Calculated properties

Crystal & Space group & System & Functional & Remark & Result & measured \\
\hline
ZrTiSn2S8 & - & free-standing 2D crystal & HSE & - & calculated direct band gap 1.843 eV & - \\
MoSn2S3Se3 & Cm & - & HSE & - & calculated direct band gap 0.400 eV & - \\
MoSeTe & - & free-standing 2D crystal, under an in-plane biaxial strain of +3.6% & GLLB-SC & - & m_e* 0.45 m_e & - \\
SnSi5C6 & P3m1, no. 156 & uniaxially strained by -4.5% along [0001] & GFN1-xTB (tight binding) & - & mean atomic volume 11 Å3/atom & - \\
Ag4AsF & R-3m, no. 166 & - & PET-MAD-S 1.6 (machine-learned potential) & - & softest optical mode frequency at q = 0 (negative if unstable) -29.94 cm^-1 & - \\
PbSe & F-43m, no. 216 & - & PBEsol+D3(BJ) & - & mean atomic volume 39 Å3/atom & PbSe (Fm-3m): volume 28.71 Å³/atom (diffraction) \\
GeSi9 & R3m, no. 160 & -1.5% (0001) biaxial strain & GFN1-xTB (tight binding) & - & mean atomic volume 22 Å3/atom & - \\
HfTiVN3 & P3m1, no. 156 & -0.8% (11-20) biaxial strain & SevenNet-l3i5 (machine-learned potential) & - & strain energy per atom 1.279 meV per atom; mean biaxial stress (tension positive) -2.667 GPa & - \\
SnGeS2 & P4mm & - & rVV10 & - & ΔH_f -0.4 eV/atom & - \\
In5AlP5As & P3m1 & - & GGA-PBEsol & - & harmonic average of the effective mass of holes over crystal directions 0.141 m_e & - \\
HfTiSi4 & Amm2, no. 38 & - & PET-OMAD-S (machine-learned potential) & - & arithmetic mean of the Voigt and Reuss shear moduli 94.47 GPa; E_VRH 229.1 GPa & - \\
Pb3HfTi2O9 & Cmmm, no. 65 & under 8 GPa & r²SCAN & - & distance from Ti to its farthest first-shell neighbor 1.986 Å; volume change -3.986 % & - \\
vacancy-ordered double perovskite Cs2SnCl6 & - & - & GGA-PBE & without LO-TO splitting & highest-frequency Γ mode without LO–TO splitting 280 cm^-1 & highest zone-centre phonon 308 cm⁻¹ (vacancy-ordered double perovskite, powder, Raman spectroscopy) \\
Ta2O5 & Cmmm & +0.8% biaxial strain in the (001) plane & SCAN & doubtful & m_e* 0.42 m_e & - \\
Y2TaNbO8 & C2, no. 5 & - & GGA-PBE & - & calculated E_g 3.6 eV & - \\
ZrSnN2Cl2 & - & sheet, -1% biaxial strain in its plane & CHGNet 0.3.0 (machine-learned potential) & - & strain energy per atom 1.741 meV per atom; average in-plane stress σ_2D (+ tensile, − compressive) -1.482 N/m & - \\
CsKClI & R3m, no. 160 & +3.38% [1-100]/[0001] shear strain & HSE06@PBE & - & calculated direct band gap 4.700 eV & - \\
CoRh2O4 & Fd-3m & -1% biaxial strain in the (001) plane & mBJ & - & largest local spin magnetic moment μ_spin 2.740 μB & unstrained CoRh2O4 (cubic spinel, Fd-3m): ordered moment 3.11 μB (for Co, 4 K, neutron powder diffraction) \\
PbSb2O6 & P-31m & +0.8% biaxial strain in the (10-10) plane & GGA-PBEsol & - & softest optical mode frequency at q = 0 (negative if unstable) 68.83 cm^-1; average ε_∞ 4.543; n_avg (long-wavelength limit, mean over directions) 2.131 & unstrained PbSb2O6 (P-31m): refractive index 1.92 (at 589 nm, along c, immersion in Cargille liquids) \\
NbZr2O6 & Immm, no. 71 & - & PBEsol+U & - & density of electronic states g(E) within roughly 0.2 eV on either side of the Fermi level 0.644 states/eV per atom & - \\
AlOCl & Pmmn & - & rev-vdW-DF2 & - & calculated E_g 5.7 eV & - \\
In4Te2SeS & P3m1, no. 156 & - & DFT-LDA & doubtful: it includes the strain energy of another functional's geometry & ΔH_f -0.4 eV/atom & - \\
CsNbO3 & R3m, no. 160 & - & GGA-PBE & - & theoretical density 5.702 g cm⁻³; nearest-neighbor distance averaged over all atoms 2.075 Å; unit-cell parameter a 6.065 Å; unit-cell parameter c 7.509 Å; min. NN distance for Nb 1.853 Å & - \\
CuPt-ordered GaAlAs2 & R3m & +1.5% uniaxial strain along [1-100] & PET-OMat-S (machine-learned potential) & - & mean atomic volume 24 Å3/atom & - \\